Calculated properties

Task: estimate the r2SCAN result for K2Au2Sn (space group Fdd2).
Answer: density 6.31 g cm⁻³, E_hull (compound itself excluded from the hull) -27 meV atom⁻¹ and E_coh per atom 2.77 eV/atom

Task: estimate the r2SCAN result for Nb2CS MAX phase (space group P63/mmc).
Answer: density 6.91 g cm⁻³, E_hull (compound itself excluded from the hull) 16 meV atom⁻¹, E_coh per atom 6.80 eV/atom and total DOS at the Fermi energy 0.44 per eV per atom

Task: estimate the r2SCAN result for Mg2Ni3GaH2 (space group P4/mmm).
Answer: volume per atom 10.5 Å3/atom

Task: estimate the r2SCAN result for LuSc3FeCo3 (space group R-3m).
Answer: formation energy from the elements -0.14 eV/atom

Task: estimate the r2SCAN result for Y2BeO4 (space group Pnma).
Answer: density 4.58 g cm⁻³, E_hull (compound itself excluded from the hull) 29 meV atom⁻¹ and E_coh per atom 6.93 eV/atom

Q: What does r²SCAN+U+rVV10 give for KCoCl3 (space group Pnma)?
A: The volume per atom is 22.6 Å3/atom.

Q: What does PBE give for Cu3TaSe2S2 (space group Cmm2)?
A: The net magnetic moment μ is 0.00 μB/atom.

Q: What does HSE06 give for tetragonal lanthanum oxide chloride?
A: The calculated bandgap energy is 5.71 eV.

Q: What does optB86b-vdW give for Pt2Te3 (space group Immm) (no spin)?
A: The density is 10.28 g cm⁻³ and the total DOS at the Fermi energy is 0.599 per eV per atom.

Q: What does PBEsol+U+V (U and V by linear response) give for FeS2O6F2 (space group P-1)?
A: The energy gap at the PBEsol+U+V level is 5.59 eV.

Q: What does the RPA on the volume (on PBEsol's orbitals) give for 4H-zinc(II) sulfide?
A: The RPA equilibrium volume is 19.73 Å3/atom.
Experiment gives it a volume of 19.81 Å³/atom (4-layer polytype, diffraction).

Q: What does r²SCAN+U give for CrNbF6 (space group I4/mmm)?
A: The formation energy from the elements is -3.05 eV/atom.